PBEsol+DMFT predicts that Ta3NbCo4Ge4 (P-43m) has a maximum dynamically screened moment of a d shell in the paramagnetic state of 0.000 Bohr magnetons and a maximum equal-time d-shell moment of 1.717 Bohr magnetons.

SevenNet-0 (machine-learned potential) gives Y₆C₂NO₃ (C2/m, No. 12) an atomic volume of 15.1 Å³/atom.

r²SCAN+D3(BJ)-ATM predicts that Bi₂BaO₄ (C2/m, No. 12) (at 3 gigapascals) has an atomic volume of 17.6 Å³/atom.

Measurements on unstrained BaZrO3 (Pm-3m) find a volume of 14.73 Å³/atom (diffraction). PBEsol predicts that cubic barium zirconate (+2% strain applied along the [001] axis) has an atomic volume of 14.8 Å³/atom.